DFT results

| Compound | Space group | System | Theory | Result | observed |
|---|---|---|---|---|---|
| cubic CTiO4 | F-43m | - | AM05 | G_VRH 35.31 GPa; polycrystalline Young's modulus (Hill) 97.60 GPa; elastic stiffness constant C11 168.8 GPa; elastic stiffness constant C12 122.9 GPa; elastic stiffness constant C44 47.13 GPa | - |
| rhombohedral ordered Hg0.5Zn0.5Te | R3m | - | Stillinger-Weber (force field) | G_VRH 17.09 GPa; polycrystalline Young's modulus (Hill) 45.82 GPa; elastic stiffness constant C11 78.08 GPa; elastic stiffness constant C12 38.24 GPa; elastic stiffness constant C13 32.88 GPa; elastic stiffness constant C33 69.31 GPa | - |
| hexagonal InS | P6_3/mmc | using the InSe cell parameters | MACE-MPA-0+D3(BJ) (machine-learned potential) | G_VRH 10.36 GPa; polycrystalline Young's modulus (Hill) 22.69 GPa; elastic stiffness constant C11 58.42 GPa; elastic stiffness constant C12 13.48 GPa; elastic stiffness constant C13 -3.42 GPa; elastic stiffness constant C33 5.14 GPa | - |
| monoclinic NbTaAl2O8 | Cm | - | SevenNet-l3i5 (machine-learned potential) | G_VRH 71.75 GPa; polycrystalline Young's modulus (Hill) 189.5 GPa; polycrystalline Poisson's ratio ν (Hill average) 0.321; polycrystalline longitudinal sound velocity 7.244 km s⁻¹; transverse sound velocity vt of the polycrystalline aggregate 3.720 km s⁻¹; ΘD (elastic) 539.3 K | - |
| rhombohedral AgNaCl2 | R3m | - | PBEsol | G_VRH 2.79 GPa; polycrystalline Young's modulus (Hill) 8.08 GPa; elastic stiffness constant C11 34.76 GPa; elastic stiffness constant C12 26.98 GPa; elastic stiffness constant C13 20.89 GPa | - |
| tetragonal ordered Sn0.125Si0.875 | P-4m2 | - | SevenNet-0 (machine-learned potential) | G_VRH 38.09 GPa; polycrystalline Young's modulus (Hill) 98.21 GPa; elastic stiffness constant C11 133.9 GPa; elastic stiffness constant C12 44.45 GPa; elastic stiffness constant C13 57.19 GPa; elastic stiffness constant C33 113.4 GPa | - |
| cubic Ga3Sr | Pm-3m | - | PBE+D3(BJ) | G_VRH 30.02 GPa; polycrystalline Young's modulus (Hill) 72.09 GPa; elastic stiffness constant C11 72.39 GPa; elastic stiffness constant C12 24.00 GPa; elastic stiffness constant C44 34.68 GPa; polycrystalline Poisson's ratio ν (Hill average) 0.201 | - |
| hexagonal Mo2WC3 | P-6m2 | - | PET-OMAD-S (machine-learned potential) | G_VRH 225.8 GPa; polycrystalline Young's modulus (Hill) 553.8 GPa; elastic stiffness constant C11 588.6 GPa; elastic stiffness constant C12 176.2 GPa; elastic stiffness constant C13 188.2 GPa; elastic stiffness constant C33 783.9 GPa | - |
| hexagonal V2Ti3Ge3 | P6_3/mcm | - | MACE-MPA-0 (machine-learned potential) | G_VRH 72.47 GPa; polycrystalline Young's modulus (Hill) 188.9 GPa; elastic stiffness constant C11 282.2 GPa; elastic stiffness constant C12 154.8 GPa; elastic stiffness constant C13 63.36 GPa; elastic stiffness constant C33 319.3 GPa | - |
| hexagonal SnLi8O6 | P6_3cm | - | rigid-ion Morse (force field) | G_VRH 21.37 GPa; polycrystalline Young's modulus (Hill) 59.92 GPa; elastic stiffness constant C11 125.3 GPa; elastic stiffness constant C12 100.9 GPa; elastic stiffness constant C13 75.72 GPa; elastic stiffness constant C33 164.5 GPa | - |
| tetragonal Co9WTaTi | P4mm | - | MACE-MPA-0 (machine-learned potential) | G_VRH 119.3 GPa; polycrystalline Young's modulus (Hill) 303.9 GPa; elastic stiffness constant C11 338.9 GPa; elastic stiffness constant C12 168.8 GPa; elastic stiffness constant C13 168.4 GPa; elastic stiffness constant C33 327.6 GPa | - |
| cubic PbKCl3 | Pm-3m | - | MACE-MPA-0 (machine-learned potential) | G_VRH 8.24 GPa; polycrystalline Young's modulus (Hill) 21.81 GPa; elastic stiffness constant C11 44.47 GPa; elastic stiffness constant C12 8.65 GPa; elastic stiffness constant C44 4.61 GPa; polycrystalline Poisson's ratio ν (Hill average) 0.324 | - |
| wurtzite CdS | - | - | PBE | G_VRH 17.08 GPa; polycrystalline Young's modulus (Hill) 46.30 GPa; elastic stiffness constant C11 77.45 GPa; elastic stiffness constant C12 44.43 GPa; elastic stiffness constant C13 37.76 GPa | shear modulus 15 GPa (hexagonal, polycrystal, 293 K), Young's modulus 41 GPa (polycrystal, 298 K), C11 84.31 GPa (wurtzite, single crystal, 300 K, adiabatic), C12 52.1 GPa (hexagonal (6mm), single crystal), C13 51 GPa |
| zinc-blende Si0.5Ge0.5 | F-43m | - | PBEsol | G_VRH 56.30 GPa; polycrystalline Young's modulus (Hill) 137.3 GPa; ΔE (vs. P-3m1 phase) -4.36 meV atom⁻¹ | - |
| Zn4SSe2Te | Amm2 | - | PET-OMAD-S (machine-learned potential) | G_VRH 26.59 GPa; polycrystalline Young's modulus (Hill) 69.57 GPa; polycrystalline Poisson's ratio ν (Hill average) 0.308; polycrystalline longitudinal sound velocity 4.275 km s⁻¹; transverse sound velocity vt of the polycrystalline aggregate 2.252 km s⁻¹; ΘD (elastic) 263.9 K | - |
| rhombohedral ordered Hg0.5Zn0.5Se | R3m | - | Stillinger-Weber (force field) | G_VRH 22.46 GPa; polycrystalline Young's modulus (Hill) 59.78 GPa; elastic stiffness constant C11 100.6 GPa; elastic stiffness constant C12 46.99 GPa; elastic stiffness constant C13 38.58 GPa; elastic stiffness constant C33 84.54 GPa | - |